With PBE, we obtain for a freestanding sheet of HfNb₃S₈ [P3̄m1, #164] (layer count 2) a N(E) within ~0.2 eV of EF of 0.454 states/eV per atom.
Calculations on an arsenic-for-germanium substitution (site 5 of 6) in SiGe [P3m1, #156] (1/18 substitution) with PBEsol yield a substitutional energy of 0.51 eV.
With LDA, we obtain for a silicon-for-germanium substitution (3-fold site) in Cr₃Ge₂ [P6̄m2, #187] (1/12 substitution) (remark: doubtful: it includes the strain energy of another functional's geometry) a substitutional energy of -0.45 eV.
With r²SCAN+rVV10, we obtain for a freestanding sheet of BiSbTe₃ [R3m, #160] (1 layer thick) (remark: doubtful) an ionisation energy of 5.34 eV.
Experimentally, ZrTe (P-6m2) has a volume of 23.68 Å³/atom (diffraction). With RPBE, we obtain for ZrTe [P-6m2] a volume of 24.6 Å³ per atom.
With PBEsol, we obtain for the (100) surface of WAs2 [C2/m] (12.0 Å film) an electron work function of 4.67 eV.
Calculations on calcite CaCO₃ with HSE06@PBE yield a theoretical largest Eg near the Fermi energy of 7.247 eV and a theoretical energy gap between occupied and unoccupied states of 7.247 eV.
Calculations on TiNbCN [R3m, #160] with PBE yield a N(E) within ~0.2 eV of EF of 0.337 states/eV per atom and an average Fermi velocity of 6.475 10⁵ m/s.
With r²SCAN+D3(BJ)-ATM, we obtain for Ga substituting for Zn (site 4 of 5) in 15R-ZnS [R3m] (1 in 20) (remark: doubtful: the moment doesn't fit the electron count, so bands are partly filled on this k-mesh) a net magnetic moment of the simulation cell (spin only) of 0.778 μB and a maximum local spin moment of 0.181 μB.
With HSE06, we obtain for Te substituting for Se (site 1 of 3) in HfZrSSe3 [P3m1] (1 in 12) a theoretical largest Eg near the Fermi energy of 0.562 eV and a theoretical energy gap between occupied and unoccupied states of 0.562 eV.
With PBEsol, we obtain for a (112̄0)-oriented CdHgZnSe₃ surface [P3m1, #156] (6.4 Å thin film) an ionisation energy of 5.61 eV.
With WC, we obtain for a (001)-oriented rock-salt ZrN surface (11.4 Å thin film) (remark: doubtful: it includes the strain energy of another functional's geometry) a surface energy per unit area of 1.62 J m-2.
With LDA, we obtain for a sulfur-for-selenium substitution in HfTeSe [P3m1, #156] (1/9 substitution) (remark: doubtful: it includes the strain energy of another functional's geometry) a substitutional energy of -0.73 eV.
With PBEsol, we obtain for an aluminum-for-gallium substitution (site 1 of 3) in Lu₂CoGa₈ [P4/mmm, #123] (doped with 12.5% aluminum) a N(E) within ~0.4 eV of EF of 0.347 states/eV per atom.
Calculations on a neutral Ga vacancy (site 3 of 4) in Ga4AsSb3 [R3m] (32-atom cell) with PBEsol yield a mean radial shift ⟨Δr⟩ of the defect's first neighbours (negative if inward) of -0.362 angstrom and a maximum atomic displacement in the host lattice of 0.400 angstrom.
With PBE, we obtain for a (001)-oriented PdNiSi₂ surface [P2₁/m, #11] (5.9 Å thin film) an electron work function of 4.57 eV.